Computed values

[HSE06+D3] In3Se2Cl5 (P3, No. 143): V/N = 25.8 Å³/atom
[r2SCAN+rVV10] LiZr5Te4 (I-4, No. 82): V/N = 23.2 Å³/atom
[r2SCAN] CsNbO2F2 (P31m, No. 157): V/N = 18.2 Å³/atom
[r2SCAN] pyrite-type PbO2: V/N = 12.9 Å³/atom; vs measured: PbO2 (P42/mnm): volume 13.87 Å³/atom (diffraction)
[r2SCAN] Na3TaO4 (C2/m, No. 12): V/N = 14.3 Å³/atom
[r2SCAN+rVV10] NaCuMgTe2 (P3m1, No. 156): V/N = 26.8 Å³/atom
[HSE06+D3] SrBiTe2Br (P3m1, No. 156): V/N = 34.4 Å³/atom
[PBE] USi3 (Pm-3m, No. 221): V/N = 16.3 Å³/atom; vs measured: volume 16.36 Å³/atom (diffraction)